Computed values

r²SCAN run on SrPbO2 in R-3m finished: volume = 17.5 Å³ per atom
r2SCAN+rVV10 run on Ca2VN3 in C2/c finished: volume = 13.8 Å³ per atom [lab value: volume 14.09 Å³/atom (293 K, diffraction)]
r²SCAN run on Li6Nd8Ti16O47 in Pm finished: volume = 11.7 Å³ per atom
r²SCAN run on La3Ru2CuI in R3m finished: volume = 26.9 Å³ per atom
r²SCAN run on NaCrGeS4 in Pm finished: volume = 20.6 Å³ per atom
r2SCAN+D4 run on BiThO3(IO3) in Pc finished: volume = 15.2 Å³ per atom
HSE run on glaserite-type Na2BaMg(PO4)2 in P-3m1 finished: volume = 12.3 Å³ per atom [lab value: Na2BaMg(PO4)2 (P-3): volume 12.17 Å³/atom (diffraction)]
r2SCAN+rVV10 run on SrBi2S4 in Pnma finished: volume = 25.7 Å³ per atom
r2SCAN+rVV10 run on MgCdSi2As4 in Pc finished: volume = 23.5 Å³ per atom
r2SCAN+D4 run on scandium thiophosphate (ScPS4) in C2/m finished: volume = 22.8 Å³ per atom
r2SCAN+rVV10 run on CaSnAsBr3 in R3m finished: volume = 32.1 Å³ per atom
r²SCAN run on CdCrO4 in Cmcm finished: volume = 14.3 Å³ per atom [lab value: volume 14.29 Å³/atom (diffraction)]
r2SCAN+rVV10 run on KMo2TcTe3 in Pm finished: volume = 26.0 Å³ per atom
r2SCAN+rVV10 run on ordered CsBr1.5Cl1.5 in Pmc21 finished: volume = 34.6 Å³ per atom
optB86b-vdW run on ZrSiTe in P4/nmm finished: volume = 21.6 Å³ per atom [lab value: volume 21.66 Å³/atom (295 K, diffraction)]
r2SCAN+rVV10 run on hexagonal sodium antimonide in P63/mmc finished: volume = 28.8 Å³ per atom [lab value: volume 29.48 Å³/atom (diffraction)]
r2SCAN+rVV10 run on CsLi2TlCl4 in P-4m2 finished: volume = 25.4 Å³ per atom
r²SCAN run on BiCdO2Cl in P21/m finished: volume = 19.0 Å³ per atom [lab value: volume 18.65 Å³/atom (293 K, diffraction)]
r2SCAN+rVV10 run on defect chalcopyrite zinc gallium selenide finished: volume = 23.7 Å³ per atom
r2SCAN+rVV10 run on Hg3Mo3Te2Se4 in P321, no spin finished: volume = 23.9 Å³ per atom
r2SCAN+rVV10 run on K2HgSn in Cmcm finished: volume = 36.5 Å³ per atom
r²SCAN run on Na5AgSb2S6 in Pm finished: volume = 24.8 Å³ per atom
HSE06+D3 run on NaMgAs in Pnma finished: volume = 20.2 Å³ per atom [lab value: NaMgAs (P4/nmm): volume 23.18 Å³/atom (diffraction)]
r2SCAN+rVV10 run on AgZnMoO4(OH) in Pnma finished: volume = 12.1 Å³ per atom